Calculated properties

AuLi₂Sn (#216) by DFT (PBEsol) => lattice constant a 6.451 Å, density 8.153 g/cm³, mean distance to the nearest neighbour 2.793 Å, shortest distance from Au to its first shell of neighbours 2.793 Å, longest distance from Au to its first shell of neighbours 2.793 Å; vs measured: a = 6.438 Å (diffraction)
BN₂Sb (#156), pressure: 4 GPa by DFT (PBE) => volume 10.6 Å³ per atom
Cu₂InO₄Sc (#164) by hybrid DFT (HSE06) => calculated band gap 1.95 eV
BiLiO₂ (#99) by HSEsol => calculated smallest direct gap 2.370 eV